Simulation summary

As measured, InAs (F-43m) has a surface energy of 0.43 J/m² (single crystal, (110) face, indentation).
Q: What does RPBE give for the (10-10) surface of wurtzite InAs (P63mc) (15.1 Å film) (remark: doubtful: it includes the strain energy of another functional's geometry)?
A: The E_surf is 0.3 J/m^2.

Task: estimate the DFT (PBEsol) result for the (010) surface of Ga2Al3P5 (Cm) (5.8 Å film).
Answer: E_vac − E_VBM 5.6 eV

Q: What does DFT (PBEsol) give for Pb3Si2GeC6 (P31m)?
A: The hole effective mass mh* harmonically averaged over directions is 0.280 mₑ and the alloy formation enthalpy from the P3m1 parent compounds PbSiC2 and PbGeC2 is -5.123 meV/atom.

Q: What does HSE06+D3(BJ)-ATM give for a free-standing 2D crystal of ReS4W (remark: doubtful: this k-mesh is coarse for a metal)?
A: The work function Φ is 4.5 eV.

Task: estimate the SevenNet-l3i5 (machine-learned potential) result for W2MoSi6 (C2/m).
Answer: formation energy from the elements -0.4 eV atom⁻¹

Task: estimate the MACE-MPA-0 (machine-learned potential) result for trigonal AlGa4In3O12 (P-3m1).
Answer: cell volume per atom 12 Å^3/atom

Q: What does DFT (PBEsol) give for Cl substituting for Se in Cu3SSe2 (Cmcm) (1 in 12) (remark: doubtful: it includes the strain energy of another functional's geometry)?
A: The substitution energy E_sub is -0.2 eV.

Q: What does rigid-ion Morse (force field) give for a (010) slab of orthorhombic GeO4Si (P21212) (thickness t = 9.4 Å)?
A: The E_surf is 1.9 J/m^2.

Q: What does PW91 give for a (11-20) slab of trigonal C2Si (P3m1) (thickness t = 5.9 Å)?
A: The E_vac − E_VBM is 5.1 eV.

Q: What does DFT (PBE) give for Bi2Te3-type In2Te3 (R-3m)?
A: The electronic density of states near the Fermi level (within about 0.2 eV) is 0.259 states/eV per atom.

Task: estimate the r2SCAN meta-GGA result for a Ga-on-Al substitution in B2 AlIr (Pm-3m) (1 of 16 replaced) (remark: doubtful).
Answer: substitution energy E_sub 1.3 eV

Q: What does r2SCAN meta-GGA give for a Sc-on-Ta substitution in rhombohedral C3Hf2TaW (R3m) (1 of 4 replaced) (remark: doubtful: it includes the strain energy of another functional's geometry)?
A: The substitution energy E_sub is -0.3 eV.

Q: What does PET-OMat-S (machine-learned potential) give for monoclinic AsPSnZn (Cc)?
A: The cell volume per atom is 25 Å^3/atom.

Task: estimate the DFT (PBEsol) result for a free-standing 2D crystal of Se2Ti.
Answer: cell length a 3.474 Å, average nearest-neighbour interatomic distance 2.532 Å, height difference Δz between the highest and lowest atoms 3.091 Å and average distance from Ti to its 6 nearest neighbors 2.532 Å

When bulk ClCs (ClCs type, Pm-3m) is measured, the band gap is 8.3 eV (mostly low-temperature values).
Task: estimate the DFT (PBEsol) result for a (110) slab of rocksalt ClCs (thickness t = 12.2 Å).
Answer: calculated minimum vertical band gap 4.273 eV

Q: What does r2SCAN meta-GGA give for a (0001) slab of trigonal O3Pr2 (P-3m1) (thickness t = 5.9 Å) (remark: doubtful)?
A: The E_surf is 0.8 J/m^2.

Task: estimate the PBE+D3(BJ) result for a sheet of Bi2SSe2 (R-3m) (1 layer).
Answer: average nearest-neighbour interatomic distance 2.873 Å, height difference Δz between the highest and lowest atoms 6.858 Å and cell length a 4.073 Å

Q: What does AM05 give for a P-on-Te substitution (site 2 of 2) in trigonal Cd6SSe3Te2 (P3m1) (1 of 6 replaced) (remark: doubtful: it includes the strain energy of another functional's geometry)?
A: The substitution energy E_sub is 1.3 eV.

Task: estimate the r2SCAN meta-GGA result for a B-on-Ge substitution in tetragonal GeSn (P4/nmm) (1 of 16 replaced).
Answer: electronic density of states near the Fermi level (within about 0.4 eV) 0.486 states/eV per atom

Q: What does HSE03 give for orthorhombic Al3AsGaP3 (Amm2)?
A: The calculated Eg is 1.8 eV.

Q: What does DFT (PBE) give for a (11-20) slab of rhombohedral Cd2Mn3Te5 (R3m) (thickness t = 4.5 Å) (remark: not the ground state)?
A: The total magnetic moment per atom is 1.5 μB/atom.

Q: What does PET-OMat-S (machine-learned potential) give for a (11-20) slab of rhombohedral NaS2Y (R-3m) (thickness t = 8.0 Å)?
A: The E_surf is 0.8 J/m^2.

Experimentally, Cr (Im-3m) has a volume of 11.99 Å³/atom (diffraction).
Task: estimate the DFT (PBEsol) result for Cr (Im-3m).
Answer: cell volume per atom 11 Å^3/atom

Q: What does DFT (PBE) give for the (110) surface of Ti3Nb2N5 (I4/mmm) (6.4 Å film)?
A: The calculated Eg is 0.0 eV.